compound	space group	system	method	remark	result	observed
InSc$_2$KTe$_4$	C2/m, #12	-	HSEsol	-	average volume per atom 30.6 Å³ per atom	-
Ag2Se	I4132	-	GGA-PBE	-	formation energy 0.12 eV/atom	Ag2Se (P212121): formation enthalpy -42.8 kJ/mol (at 298 K, by solid-state galvanic cell measurements)
PtTa$_4$B$_4$	Pmmn, #59	-	GGA-PBE	-	average volume per atom 11.8 Å³ per atom	-
Fe$_2$B$_7$	C2/m, #12	-	r²SCAN	the magnetic order is undecided	maximum local moment m$_{max}$ 1.54 Bohr magnetons; magnetization 0.18 T; spin polarization ratio at the Fermi energy (absolute value) 0.0 %; energy change from FM to the most stable non-FM ordering 0.0 meV per magnetic atom	-
Pb$_7$S$_2$I$_3$Br$_7$	Pm, #6	-	GGA-PBE	-	magnetization M 0.00 μ_B/atom	-
Ti$_2$NiS$_4$	Pm, #6	-	r²SCAN	-	crystal density 3.91 g cm⁻³; cohesive energy E$_c$ 4.90 eV/atom; density of states at the Fermi energy 0.262 per eV per atom	-
NiCoMnF6	Cmmm	-	r²SCAN+U	-	maximum local moment m$_{max}$ 4.25 Bohr magnetons; magnetization 0.11 T; energy change from FM to the most stable non-FM ordering -22 meV per magnetic atom	-
Zn$_2$CaSrSi$_2$	P-3m1, #164	without spin polarization	r²SCAN	-	formation energy -0.52 eV/atom	-
Mn$_3$MgN	Pm-3m, #221	-	r²SCAN	the magnetic order is undecided	magnetization M 0.00 μ_B/atom	-
FeOF	Pmn21	-	GGA-PBEsol	-	magnetization M 0.00 μ_B/atom	-
Mn$_2$OICl	I4mm, #107	-	r²SCAN	-	maximum local moment m$_{max}$ 3.97 Bohr magnetons; magnetization 0.00 T; energy change from FM to the most stable non-FM ordering -153 meV per magnetic atom	-
HfBBi	P-3m1	-	r²SCAN+rVV10	-	crystal density 11.73 g cm⁻³; energy relative to competing phases 48 meV/atom; cohesive energy E$_c$ 5.78 eV/atom; density of states at the Fermi energy 0.24 per eV per atom	-
Co$_6$ZrGe$_6$	P6/mmm, #191	-	r²SCAN	-	discrepancy between the Co d states below the Fermi level and those of Pd 0.54 eV	-
EuLi$_2$SiSe$_4$	I-42m, #121	-	r²SCAN	-	crystal density 4.55 g cm⁻³; cohesive energy E$_c$ 3.88 eV/atom	-
Mo$_4$Al$_{17}$S$_{32}$	R3m, #160	-	r²SCAN	-	calculated smallest direct band-gap energy E$_g$,dir 0.32 eV	-
CrYbAs	P4/nmm, #129	-	r²SCAN	-	crystal density 8.36 g cm⁻³; energy relative to competing phases 85 meV/atom; cohesive energy E$_c$ 3.66 eV/atom; density of states at the Fermi energy 0.38 per eV per atom	-